Simulation summary

Hf1 S3 Se5 Zr3 (space group Cm), under an applied pressure of 8 GPa by r2SCAN+D3(BJ) => average volume per atom 21.1 Å³ per atom
Hf1 Mg1 O3 (space group P4mm) by r2SCAN => average volume per atom 13.5 Å³ per atom
Ag1 Ge2 Nb1 (space group P4/nmm) by AM05 => average volume per atom 16.5 Å³ per atom
LaGa2 (space group P6/mmm), +1% uniaxial strain along [1-100] by SG4 => average volume per atom 23.2 Å³ per atom [measured: unstrained LaGa2 (P6/mmm): volume = 23.72 Å³/atom (293 K, diffraction)]
Al6 Co1 (space group R$\bar{3}$m) by PET-OMat-S (machine-learned potential) => average volume per atom 15.2 Å³ per atom
InS (space group Pnnm) by r2SCAN => average volume per atom 24.8 Å³ per atom [measured: volume = 23.29 Å³/atom (diffraction)]
wolframite-type ScTaO$_{4}$ (space group P2/c) by r2SCAN => average volume per atom 11.7 Å³ per atom
Al4 As3 Ga1 N2 (space group I$\bar{4}$m2) by r2SCAN-L => average volume per atom 16.8 Å³ per atom
Ga1 In2 N5 Sc2 (space group R$\bar{3}$m) by PET-OMat-S (machine-learned potential) => average volume per atom 11.8 Å³ per atom
Ag5 La1 Te4 (space group C2/m) by PBEsol => average volume per atom 27.0 Å³ per atom
CrMoO6 (space group P4/mmm) by r2SCAN => average volume per atom 12.7 Å³ per atom
Cs2 O4 U1 (space group Cmmm) by PBEsol => average volume per atom 26.2 Å³ per atom